orthorhombic In2AgNi (Imm2, #44)
functional: PET-OMat-S (machine-learned potential)
energy of formation: -0.04 eV per atom

orthorhombic NiCo2Rb2S4 (Fmmm, #69), (110) facet, t_film = 9.8 Å
functional: HSE12s
electron affinity: 2.70 eV

orthorhombic InAuPt2La3Mg2 (Amm2, #38), La_{i}⁰ defect, simulation box of 36 atoms
functional: DFT (r2SCAN)
largest shift of a host atom: 2.928 Å

Zr4PdAg (P4/mmm), neutral Zr vacancy (13-fold site), 24-atom cell, from the pure elements
functional: hybrid DFT (HSE06)
remark: doubtful: it includes the strain energy of another functional's geometry
defect formation energy: 3.38 eV

monoclinic Cu5Co2 (C2/m, #12), (001) facet, t_film = 7.6 Å
functional: HSE12s
remark: doubtful: the cells may be in different spin or electronic states, so their differences needn't come from the stated change
net moment: 0.69 μB per atom

tetragonal RhMnBaP2 (I-4m2, #119), P_{Mn}⁰ defect, simulation box of 25 atoms
functional: DFT (LDA)
density of states within about 0.4 eV of the Fermi level: 0.583 states/eV per atom

monoclinic HfSe3 (P21/m, #11)
functional: vdW-DF3-opt2
theoretical widest gap near the Fermi level: 0.300 eV
theoretical gap between filled and empty levels: 0.300 eV
observed: band gap = 1.02 eV

Ca3Y (P4/nmm), neutral Ca vacancy (site 2 of 3), 32-atom cell, Ca-rich
functional: DFT (PBEsol)
defect formation energy: 1.39 eV

NbS2 (P-6m2)
functional: r2SCAN+D3(BJ)
volume: 19.3 Å³ per atom

monoclinic Mo3NbAs6 (Cm, #8), Nb_{As}⁰ defect (site 6 of 6), 30-atom supercell, referenced to the pure elements
functional: hybrid DFT (HSE06)
remark: doubtful: it includes the strain energy of another functional's geometry
defect formation energy: 2.16 eV

tetragonal AlIn2Zr (I4/mmm, #139), Zr_{In}⁰ defect, 36-atom supercell, referenced to the pure elements
functional: PET-MAD-S 1.6 (machine-learned potential)
defect formation energy: 0.79 eV

monoclinic Ni2Pt7Ir (Cm, #8)
functional: DFT (r2SCAN)
remark: doubtful: it includes the strain energy of another functional's geometry
energy of mixing from Ir4Ni and Pt4Ni in the R-3m structure: 33.49 meV/atom

orthorhombic CdPb2S3 (Imm2, #44), (100) facet, t_film = 8.4 Å
functional: DFT (r2SCAN)
electron affinity: 3.40 eV

rhombohedral RhCdF6 (R-3, #148)
functional: DFT (LDA)
largest spin moment on one atom: 0.651 μB

monoclinic NaO2Br (P21/c, #14)
functional: MS-PBEl
theoretical smallest direct gap: 2.732 eV

Cu3Au-type SnPt3, (111) facet, t_film = 9.3 Å
functional: WC
density of states within about 0.2 eV of the Fermi level: 0.838 states/eV per atom

monoclinic Zn3CdMg3O7 (Cm, #8), Va_{O}⁰ defect (site 1 of 7), simulation box of 28 atoms
functional: DFT (r2SCAN)
theoretical widest gap near the Fermi level: 1.943 eV
theoretical gap between filled and empty levels: 1.943 eV

tetragonal ZnPd4Sc5 (P4/mmm, #123), (110) facet, t_film = 4.6 Å
functional: DFT (PBEsol)
surface energy: 1.33 J/m²

tetragonal Ga2TiHf (P4/mmm, #123), Sc_{Hf} defect, 1 out of 8
functional: DFT (r2SCAN)
density of states within about 0.4 eV of the Fermi level: 0.631 states/eV per atom

rhombohedral Cr2Ti3C2N3 (R-3m, #166), Va_{Cr}⁰ defect, 40-atom supercell, referenced to the pure elements
functional: r2SCAN+rVV10
remark: doubtful: it includes the strain energy of another functional's geometry
defect formation energy: 3.66 eV

orthorhombic CoRu2Mn3As3 (Amm2, #38), (010) facet, t_film = 5.5 Å
functional: DFT (r2SCAN)
theoretical band gap: 0.00 eV

Mg2Y3In (P-3m1)
functional: DFT (PBEsol)
energy of formation: -0.29 eV per atom

orthorhombic InScTe3 (Cmc21, #36)
functional: hybrid DFT (HSE06)
mean electron mass: 0.44 electron masses

rhombohedral Al9LaCa2 (R-3m, #166), Ba_{La} defect, 1 out of 4
functional: r2SCAN+SOC
remark: doubtful: it includes the strain energy of another functional's geometry
substitution energy: 1.09 eV